DFT results

1. L10 IrMn (space group P4/mmm), +2.25% uniaxial strain along [001]: vdW-DF-C09 magnetic moment 0.0 μB/atom
2. CrAsSiO (space group P4/nmm): MS-PBEl magnetic moment 0.0 μB/atom
3. SmNi2P2 (space group Fmmm, orthorhombic), (001) in-plane biaxial strain of +3%: GGA-PBEsol magnetic moment 0.0 μB/atom
4. MgVO3 (space group Cmcm), +1.6% biaxial strain in the (100) plane, other dimensions held: LDA magnetic moment 0.2 μB/atom
5. manganese(II) oxide (MnO) (space group P42/mmc, tetragonal): r²SCAN (remark: not the ground state) magnetic moment 1.9 μB/atom
6. Ca5VO6 (space group C2/m, monoclinic), ε_[010] = +2%, uniaxial: r²SCAN (remark: not the ground state) magnetic moment 0.2 μB/atom
7. Cd3MnSe4 (space group R3m): AM05 (remark: not the ground state) magnetic moment 0.6 μB/atom
8. LiGdPtGe2 (space group I-4m2, tetragonal): r2SCAN+SOC magnetic moment 1.4 μB/atom
9. Fe2Zn2OSe3 (space group C222, orthorhombic): r²SCAN magnetic moment 0.0 μB/atom
10. VPt3 (space group Pm-3m), -2% uniaxial strain along [111]: MN15-L (remark: doubtful) magnetic moment 0.4 μB/atom [measured: unstrained VPt3 (Pm-3m): saturation moment per atom 0.025 μB (4.2 K, high-field magnetization to 150 kOe)]
11. ScCoAgZn (space group Imm2, orthorhombic): GGA-PBEsol magnetic moment 0.1 μB/atom
12. Heusler Co2MnGa, ε = +4.5% along [111], all other strain components zero: MS-PBEl magnetic moment 1.1 μB/atom [measured: unstrained Co2MnGa (L21 full Heusler (Cu2MnAl type), Fm-3m): saturation moment per atom 1.012 μB (magnetometry)]